Computed values

Compound; Symmetry; System; Theory; Remark; Result; experiment
NiAuCu₂In₈; I4/mmm; -; r2SCAN; -; computed bandgap 0.00 eV; -
RbLaS₂; R-3m; on the lattice of RbLaSe2; HSE06; -; "computed minimum vertical band gap 3.931 eV; hole effective mass (harmonic mean over directions) 0.794 m0"; -
KVBr₆; F-43m; -; PBEsol; -; incompressibility 11 GPa; -
Bi₃SbS₃; P2₁/m; -; r2SCAN; -; computed minimum vertical band gap 0.885 eV; -
Mn₂Pd₃Al; P4mm; spins alternating (001) planes; MS-PBEl; doubtful: it includes the strain energy of another functional's geometry; E − E_FM (FM-initialized reference) -10.88 meV per Mn atom; -
YSc₂SiC; P4/mmm; -; r2SCAN; -; ΔH_f -0.74 eV/atom; -
NiBiO₄; I4₁md; -; MACE-MPA-0 (machine-learned potential); -; "elastic modulus C44 45.97 GPa; ν_VRH 0.297; isotropic aggregate V_P 4.754 km s⁻¹; polycrystalline shear wave velocity 2.557 km s⁻¹; Debye temperature Θ_D from the average sound velocity 366.7 K"; -
Al₆Pb₅; R-3c; -; r2SCAN; -; "elastic modulus C44 21.88 GPa; ν_VRH 0.264; isotropic aggregate V_P 3.396 km s⁻¹; polycrystalline shear wave velocity 1.922 km s⁻¹; Debye temperature Θ_D from the average sound velocity 212.2 K"; -
Cs2Te3; Cmc21; -2% uniaxial strain along [100]; r2SCAN; -; "unit-cell edge length a 8.535 Å; lattice constant b 12.45 Å; length of lattice vector c 8.787 Å; crystal density 4.616 g/cm³; nearest-neighbor distance averaged over all atoms 3.223 Å; minimum distance from Cs to its nearest neighbors 3.848 Å"; -
Cu2SiSe3; Cm; -; rSCAN; -; computed bandgap 0.00 eV; -
Nb₈Fe; Fmmm; at 4 GPa; MEAM (force field); -; cell volume per atom 16.8 Å3/atom; -
BaSrMnZn₂As₂O₂; I4mm; -0.5% biaxial strain in the (001) plane; MACE-MPA-0 (machine-learned potential); -; cell volume per atom 18.8 Å3/atom; -
MgSn₂Se₃; C2/m; Imm2 order; r2SCAN; -; total energy with respect to the Immm-ordered phase 0.002 meV per atom; -
Hf₆Zn₇; R-3m; -; r2SCAN; -; cell volume per atom 17.2 Å3/atom; -
MnCo₂Pt₈; C2/m; -; r2SCAN; -; magnetic moment per atom 0.94 μ_B/atom; -
CoMgGe; P4/nmm; -; vdW-DF2; doubtful: it includes the strain energy of another functional's geometry; ΔH_f -0.16 eV/atom; -
Ru8Si; I4/mmm; -1.2% uniaxial strain along [110]; PET-OMat-S (machine-learned potential); -; "E_strain 1.600 meV per atom; uniaxial stress σ (positive in tension) -3.069 GPa"; -
cobalt(III) chloride (CoCl₃); P-31m; -; GW (G0W0@HSE06); -; median optical transition energy E_med 8.654 eV; -
HfTa₂VC₃; R3m; -; PBEsol; -; cell volume per atom 12.0 Å3/atom; -
Fe3Co4Sn2; P-3m1; -; LDA; -; computed bandgap 0.00 eV; -
Sn₂S₃Te; P3m1; -; LDA; -; cell volume per atom 23.5 Å3/atom; -
HfRhP; Pnma; +3% biaxial strain in the (001) plane, other dimensions held; r²SCAN+SOC; doubtful; D(E) averaged from about 0.4 eV below to about 0.4 eV above E_F 0.211 states/eV per atom; -
Hf₃ZrO₈; Amm2; +1% biaxial strain in the (001) plane; TM; -; cell volume per atom 11.2 Å3/atom; -
Ag₂ZnSiSe₂Te₂; C2; -; MACE-MPA-0 (machine-learned potential); -; lowest optical-branch frequency at the BZ center (negative for an imaginary mode) 35.94 cm^-1; -
C₁₀H₁₆N₂O₂; P-1; at 1 GPa; PET-OMAD-S+D3(BJ) (machine-learned potential); -; cell volume per atom 7.3 Å3/atom; C10H16N2O2 (P-1) at ambient pressure: volume = 8.25 Å³/atom (150 K, diffraction)
downeyite (selenium dioxide); -; at 4.5 GPa; PET-OMat-S+D3(BJ) (machine-learned potential); -; cell volume per atom 13.3 Å3/atom; SeO2 (P42/mbc) at ambient pressure: volume = 14.58 Å³/atom (139 K, diffraction)
TeAsI; C2/m; -; vdW-DF; -; lowest optical-branch frequency at the BZ center (negative for an imaginary mode) 24.78 cm^-1; -
Ni5Al3; P3m1; -; PBEsol+DMFT; -; "largest screened d-shell local moment in the paramagnetic phase 0.380 μ_B; largest instantaneous d-shell magnetic moment 1.040 μ_B; quasi-particle mass in units of the bare band mass 2.143"; -
ZnAl5; Cmmm; on the lattice of ZnGa5; PBEsol; -; computed bandgap 0.00 eV; -
C₂I₄O₂Pt₂; C2/c; at 2 GPa; r²SCAN+rVV10; doubtful; average electron effective mass 1.26 m0; -
tin carbide (SnC); Fm-3m; -; PET-MAD-S 1.6 (machine-learned potential); -; energy difference ΔE with respect to the R3m phase 515.0 meV per atom; -
FePt₂Rh; I-4m2; -; SevenNet-l3i5 (machine-learned potential); -; ΔH_f -0.07 eV/atom; -